First-principles data

ZnRhTa$_2$ [P4/nmm, No. 129] was studied in DFT-r2SCAN, where its heat of formation equals -0.35 eV per atom.
VDyO$_4$ [Pbcn, No. 60] was studied in DFT-r2SCAN, where its average volume per atom equals 12.2 A^3/atom. In the lab, VDyO4 (I41/amd) shows a volume of 13.34 Å³/atom (diffraction).
Within r2SCAN+rVV10, Bi2IrO7 [Cmmm] (remark: the magnetic order is undecided) is found to have a net magnetization of 0.14 Bohr magnetons per atom.
ZrO2(CO2) [C2] was studied in r2SCAN+rVV10, where its average volume per atom equals 12.5 A^3/atom.
Fe3Rh4In [P4/mmm] was studied in DFT-r2SCAN, where its shear modulus equals 70 GPa and its elastic modulus equals 188 GPa.
Nb$_2$ZrO$_7$ [Pnna, No. 52] was studied in r2SCAN+rVV10, where its net magnetization equals 0.00 Bohr magnetons per atom.
Within derived from ABINIT (r2SCAN) and from the RPA on formation and cohesion (on r2SCAN's orbitals), PtSe [P4$_2$/mmc, No. 131] is found to have a formation energy difference (RPA − DFT) of 0.03 eV per atom.
Within r2SCAN+rVV10, Bi$_4$Ba$_3$Cs$_2$ [Pnma, No. 62] is found to have a bulk modulus of 23 GPa.
Mn$_2$W$_2$Ti [R$\bar{3}$m, No. 166] was studied in DFT-r2SCAN, where its shear modulus equals 79 GPa and its elastic modulus equals 202 GPa.
MnScO3 [P-1] was studied in r2SCAN+U, where its maximum on-site magnetic moment equals 3.31 Bohr magnetons, its μ_0M_s equals 0.00 T and its magnetic energy difference ΔE = E$_{other}$ − E$_{FM}$ (lowest-energy other order) equals -15.4 meV per magnetic atom. As measured, MnScO3 (hexagonal, P63cm) has an ordered moment of 4 μB (for Mn, 4.2 K, approximate).
Within r2SCAN+rVV10, SnFeMnSe$_3$ [C2/m, No. 12] is found to have a heat of formation of -0.50 eV per atom.
Within DFT-r2SCAN, MnVNa$_2$H$_6$ [Fm$\bar{3}$m, No. 225] is found to have a net magnetization of 0.00 Bohr magnetons per atom.
Within DFT-r2SCAN, xenotime-type ScAsO$_4$ is found to have a high-frequency dielectric constant ε$_∞$ (r2SCAN) of 3.84.
Al$_{11}$La$_5$ [Imm2, No. 44] was studied in DFT-r2SCAN, where its average volume per atom equals 25.6 A^3/atom.
Within r2SCAN+rVV10, Sn$_3$Pb$_5$TiRb$_2$Cs$_{10}$S$_4$ [P2$_1$/m, No. 11] is found to have a ρ of 4.70 g/cm^3, a ΔE vs. competing phases of 33 meV atom⁻¹ and an E$_{coh}$ per atom of 2.91 eV per atom.
TaIn$_2$O$_5$ [P1, No. 1] was studied in DFT-r2SCAN, where its heat of formation equals -2.31 eV per atom.
Within r2SCAN+rVV10, ScAlZrSe5 [P3m1] is found to have a net magnetization of 0.00 Bohr magnetons per atom.
Within r2SCAN+rVV10, TaSc$_2$FeS$_6$ [P2$_1$/m, No. 11] is found to have a heat of formation of -1.53 eV per atom.
The (130) surface of Sr2MgP2 [Cmc21] was studied in r2SCAN+rVV10, where its surface energy per unit area equals 0.85 J/m2.
AlGaNi$_2$S$_5$ [P4/nmm, No. 129] was studied in r2SCAN+rVV10, where its net magnetization equals 0.00 Bohr magnetons per atom.
Hf$_2$P [P$\bar{6}$2m, No. 189] was studied in r2SCAN+rVV10, where its average volume per atom equals 17.6 A^3/atom.
Co$_2$Nb$_4$N [Fd$\bar{3}$m, No. 227] was studied in DFT-r2SCAN, where its net magnetization equals 0.43 Bohr magnetons per atom.
Sn$_2$RuSc [Pnnm, No. 58] was studied in DFT-r2SCAN, where its heat of formation equals -0.46 eV per atom.
a SbPO$_4$(001) slab [P4/nmm, No. 129] was studied in r2SCAN+rVV10, where its surface energy per unit area equals 0.14 J/m2.